[LDA] BAl2N3 (Cmc21): calculated electronic band gap = 4.7 eV
[HSE06] Ta4Nb (R-3m): calculated electronic band gap = 0.0 eV
[PBEsol] VMo2Mn (F-43m): calculated electronic band gap = 0.0 eV
[r²SCAN0] SrAg2SiS4 (I222): calculated electronic band gap = 2.7 eV [expt.: SrAg2SiS4 (tetragonal Ag2BaGeS4 type, I-42m): band gap = 2.08 eV (powder, diffuse reflectance)]
[PBEsol] HfSiO4 (P4/nbm): calculated electronic band gap = 4.0 eV [expt.: HfSiO4 (amorphous): band gap = 6.0 eV]
[HSE06] AuInAg (R-3m): calculated electronic band gap = 0.0 eV
[r2SCAN] Hf2ZrNi (P4/mmm): calculated electronic band gap = 0.0 eV
[HISS+SOC] Tl2Ga2S3Te (P3m1): calculated electronic band gap = 0.9 eV
[HSE06] Ta2NbCo6Cu3 (Immm): calculated electronic band gap = 0.0 eV
[TASK] YAgSe2 (P2/m): calculated electronic band gap = 2.3 eV
[HSE06] NbRe3 (P42/mmc): calculated electronic band gap = 0.0 eV
[HSE06] ZnLuGaSe2STe (P1): calculated electronic band gap = 2.9 eV
[revPBE0] Sr6SiGeO2 (Imm2): calculated electronic band gap = 1.3 eV
[HSE06] CaCo2O6 (P-31m), under uniaxial strain of +2.25% in the [11-20] direction, other dimensions fixed (remark: doubtful: the cells may be in different spin or electronic states, so their differences needn't come from the stated change): calculated electronic band gap = 0.8 eV
[HSE06] zircon-type ZrSiO4, +4.5% equibiaxial strain in (110): calculated electronic band gap = 6.0 eV [expt.: unstrained ZrSiO4 (body-centred tetragonal, I41/amd): band gap = 6.5 eV (approximate experimental value)]
[LAK] InB3N4 (P-43m), at a pressure of 6 GPa: calculated electronic band gap = 4.1 eV
[B1WC] Ra2LaAsO6 (Fm-3m): calculated electronic band gap = 5.2 eV
[HSE06] BaZn2Ni (R-3m): calculated electronic band gap = 0.0 eV
[r²SCAN+D3(BJ)-ATM] Ta3MoSnP3 (Amm2), with the lattice vectors of Ta3MoAsP3: calculated electronic band gap = 0.0 eV
[LDA] NaSrTeI (R3m): calculated electronic band gap = 2.3 eV
[DD-r²SCANH] Li3TaSe2Te2 (Cmm2), +1.5% uniaxial strain along [010]: calculated electronic band gap = 3.8 eV
[HSE06] Ti2Ir2Rh3Pt (Fmmm): calculated electronic band gap = 0.0 eV
[PBE0-1/3] MgCd3SeTe3 (Pmm2): calculated electronic band gap = 2.9 eV
[evGW0@r²SCAN] Al3InP2AsSb (P1): calculated electronic band gap = 1.9 eV
[r2SCAN] RuCuZn (P4/nmm): calculated electronic band gap = 0.0 eV
[r²SCAN+SOC] InGa2AlSb4 (I-4), uniaxial strain ε = +2% along [110]: calculated electronic band gap = 0.4 eV
[r2SCAN] W5Ru3 (Cmmm): calculated electronic band gap = 0.0 eV
[HISS] MnGa (P213): calculated electronic band gap = 0.0 eV
[LDA] RbCa2Cl5 (Immm), +3.6% shear strain between [010] and [100]: calculated electronic band gap = 4.4 eV
[LDA] SrAu5 (P6/mmm): calculated electronic band gap = 0.0 eV
[rSCAN] AgLaSn (P4/nmm): calculated electronic band gap = 0.0 eV
[HSE06] Ag2SbOF5 (Imm2): calculated electronic band gap = 3.1 eV